DFT results

Calculations on Mg3Mo2O9 [Pnma] with r2SCAN yield a self-trapping energy for holes of 1.07 eV and a separation between the STH level and the top of the valence band of 2.22 eV.

With HSE06, we obtain for Bi3SbS6 [Cm] a theoretical VBM–CBM gap of 1.75 eV.

With HSE06, we obtain for NaTaO2(SO4) [I4/mcm] a theoretical smallest direct band-gap energy Eg,dir of 4.65 eV.

With PBEsol, we obtain for BeGa2SiN4 [I-4] a volume of 9.7 Å^3/atom.

Calculations on purple plague (AuAl2) [Fm-3m] with PBEsol yield a volume of 18.0 Å^3/atom. Experiment gives it a volume of 18.00 Å³/atom (diffraction).

Calculations on PbSbF7 [P-1] (metal: Li) with r2SCAN yield a cathodic limit vs. Li of 3.79 V and a gravimetric lithium storage capacity in the initial reduction step of 39 mAh/g.

Calculations on ScNb3O6 [P6_3/mcm] with PBEsol yield an E_form of -2.82 eV/atom.

Calculations on Sc2HfS4 [Cmmm] with PBEsol yield a volume of 18.9 Å^3/atom.

With r2SCAN, we obtain for Sn2P2Se6 [R-3] a ρ of 4.44 g/cm^3, an E_hull (compound itself excluded from the hull) of 36 meV atom⁻¹ and a crystal binding energy relative to isolated atoms of 3.10 eV/atom. When Sn2P2Se6 (phase not stated) is measured, the density is 5.11 g/cm³ (monoclinic).

Calculations on Tl2S [P63/mmc] with r²SCAN+rVV10 yield a volume of 30.1 Å^3/atom. Experimentally, Tl2S (R3) has a volume of 28.71 Å³/atom (diffraction).

With vdW-DF3-opt2, we obtain for WSeS [Pc] a volume of 19.3 Å^3/atom.

With the study of adsorption in BEEF-vdW (on RPBE's structures), we obtain for the (0001) facet of Hf2Zr2Tl2C3 [P-3m1] (slab: large) a Bayesian error estimate σ for the adsorption energy of oxygen (BEEF-vdW) of 0.26 eV.

Calculations on Mo3Au2Si6 [I4/mmm] with r2SCAN yield a ρ of 8.97 g/cm^3, an E_hull (compound itself excluded from the hull) of 153 meV atom⁻¹, a crystal binding energy relative to isolated atoms of 4.94 eV/atom and a DOS at EF of 0.47 per eV per atom.

With r2SCAN, we obtain for Cd2Sn7Te10 [R3m] a volume of 33.5 Å^3/atom.

With r2SCAN, we obtain for KSnPS4 [P2_1] a net magnetization of 0.00 Bohr magnetons per atom.

With r2SCAN, we obtain for Re3MnIr4 [Pmma] a net magnetization of 0.00 Bohr magnetons per atom.

Calculations on K2MgSiTe4 [I-42m] with r2SCAN yield a G of 12 GPa and an E of 29 GPa.

Calculations on Sr3Mg5Se8 [R-3m] with r²SCAN+rVV10 yield a net magnetization of 0.00 Bohr magnetons per atom.

With r2SCAN, we obtain for Fe5NiAl4 [R3m] a largest site-resolved magnetic moment of 2.77 Bohr magnetons, a magnetization of 0.00 T and an absolute value of the spin polarization at EF of 0.00 %.

With r2SCAN, we obtain for CsAgTe [Pmma] a volume of 41.5 Å^3/atom.

With r²SCAN+U, we obtain for TiVO4 [I41md] a G of 118 GPa and an E of 307 GPa.

With r2SCAN, we obtain for TiO2 [C2/m] a ρ of 3.81 g/cm^3, an E_hull (compound itself excluded from the hull) of 12 meV atom⁻¹ and a crystal binding energy relative to isolated atoms of 6.77 eV/atom. When TiO2 (rutile, P42/mnm) is measured, the density is 4.23 g/cm³ (from specific gravity) and the cohesive energy is 6.5805 eV per atom (0 K).

With r2SCAN, we obtain for Te2Se [P-3m1] a net magnetization of 0.00 Bohr magnetons per atom.

With r²SCAN+rVV10, we obtain for Y3MgN [Pm-3m] a ρ of 4.39 g/cm^3, an E_hull (compound itself excluded from the hull) of 5 meV atom⁻¹, a crystal binding energy relative to isolated atoms of 4.78 eV/atom and a DOS at EF of 0.79 per eV per atom.